Simulation summary

| crystal | symmetry | case | functional | bulk modulus [GPa] | measured |
|---|---|---|---|---|---|
| cubic ZnAl2O4 (zinc aluminate) | Fd-3m | on the lattice of ZnGa2O4 | SevenNet-0 (machine-learned potential) | 130 | unstrained ZnAl2O4 (normal spinel, Fd-3m): bulk modulus = 202 GPa (powder) |
| Rh (rhodium metal) | - | - | PBEsol | 297 | bulk modulus = 270.4 GPa (300 K) |
| hexagonal Zr6AlSiC4 | P-6m2 | - | PET-OMat-S (machine-learned potential) | 150 | - |
| rutile hafnia | - | - | PBEsol | 222 | HfO2 (PbCl2 type, Pnma): bulk modulus = 340 GPa |
| hexagonal ScAlO3 (scandium aluminate) | P63/mmc | - | LDA | 220 | ScAlO3 (orthorhombic perovskite, Pnma): bulk modulus = 232 GPa (298 K) |
| trigonal InGaAlAs3 | P3m1 | - | PET-OMat-S (machine-learned potential) | 57 | - |
| orthorhombic PdFeCoNi | Pmm2 | - | MACE-MPA-0 (machine-learned potential) | 164 | - |
| elpasolite cesium sodium scandium chloride | - | - | PBE | 19 | - |